Computed values

Crystal & Space group & Case & observed & Method & Volume [A^3/atom] \\
\hline
InGa₂B₂P₅ & R3m, no. 160 & - & - & HSE06 & 17.7 \\
Mg3WP3 & Cmcm & - & - & r2SCAN & 18.4 \\
ZnPbF₆ & R-3, no. 148 & +3% uniaxial strain parallel to [1-100] & unstrained ZnPbF6 (R-3): volume 13.86 Å³/atom (diffraction) & HSE06 & 15.5 \\
Nb₂C & P-3m1, no. 164 & +1.6% equibiaxial strain in (10-10) & - & AM05 & 14.1 \\